Simulation summary

Within MACE-MPA-0 (machine-learned potential), WHfS4 in Cmmm, No. 65 (pressure: 1 GPa) is found to have a mean atomic volume of 20.2 Å³ per atom. CdCaGe in P-62m, No. 189 was studied in PET-OMat-S (machine-learned potential), where its mean atomic volume equals 23.8 Å³ per atom. Within PBEsol, InGaN2 in P-4m2, No. 115 (pressure: 1.5 GPa) is found to have a mean atomic volume of 13.2 Å³ per atom. Within vdW-DF-cx, β-GaCo is found to have a mean atomic volume of 11.8 Å³ per atom. In experiments on GaCo (Pm-3m), the volume is 11.92 Å³/atom (diffraction). PbSi7C8 in R3m, No. 160 (ε_biax = +0.5% in the (0001) plane) was studied in PET-OMat-S (machine-learned potential), where its mean atomic volume equals 11.5 Å³ per atom. hcp iron (uniaxial strain ∥ [11-20]: +1.5%) was studied in PW91 (remark: doubtful), where its mean atomic volume equals 10.4 Å³ per atom. Experiment gives unstrained Fe (Im-3m) a volume of 11.78 Å³/atom (diffraction). Within PET-OMat-S (machine-learned potential), Ru6MoW in P-6m2, No. 187 (ε_biax = +1% in the (0001) plane) is found to have a mean atomic volume of 14.5 Å³ per atom. copper gallium disulfide (CuGaS2) in P3m1, No. 156 (ε_biax = +1% in the (10-10) plane) was studied in PBE, where its mean atomic volume equals 19.7 Å³ per atom. When unstrained CuGaS2 (I-42d) is measured, the volume is 18.75 Å³/atom (diffraction). VTiO4 in Cmmm, No. 65 (uniaxial strain ∥ [001]: +4.5%) was studied in PET-OMat-S (machine-learned potential), where its mean atomic volume equals 10.6 Å³ per atom. Ni4CoSi10 in I4/mmm, No. 139 (uniaxial strain ∥ [100]: -1%) was studied in GFN1-xTB (tight binding), where its mean atomic volume equals 14.6 Å³ per atom. Within PET-MAD-S 1.6 (machine-learned potential), SnSi5 in I-4m2 is found to have a mean atomic volume of 22.3 Å³ per atom. ZrTiSr2O6 in P4/mmm, No. 123 (pressure: 4 GPa) was studied in PBEsol, where its mean atomic volume equals 12.6 Å³ per atom. lithium cobalt arsenate (LiCoAsO4) in Pnma, No. 62 was studied in PBE+U, where its mean atomic volume equals 11.3 Å³ per atom. Within r2SCAN, WTaZrN3 in P3m1, No. 156 (pressure: 10 GPa) is found to have a mean atomic volume of 10.6 Å³ per atom. Y2C3 in I-43d (+2.25% biaxial strain in the (001) plane) was studied in SevenNet-0 (machine-learned potential), where its mean atomic volume equals 14.6 Å³ per atom. Within rev-vdW-DF2, beta-tin monoselenide (ε_biax = +1.6% in the (010) plane) is found to have a mean atomic volume of 27.5 Å³ per atom. Experimentally, unstrained SnSe (Fm-3m) has a volume of 27.27 Å³/atom (diffraction).